RbCrS2 (R3m), +2% biaxial strain in the (10-10) plane, other dimensions held by MS-PBEl => magnetic moment per atom 0.8 μ_B/atom
GdTaO4 (P2/c), +1.5% shear strain between [010] and [100] by OFR2 => magnetic moment per atom 1.2 μ_B/atom [observed: unstrained GdTaO4 (C2/c): saturation moment per atom 1.147 μB (powder, saturating magnetisation at 2 K and 9 T)]
MnSi4 (Im-3m, no. 229), on the lattice of MnGe4 by HSE06 => magnetic moment per atom 0.7 μ_B/atom
CuCo3Pt2 (P2/m, no. 10) by r2SCAN => magnetic moment per atom 1.1 μ_B/atom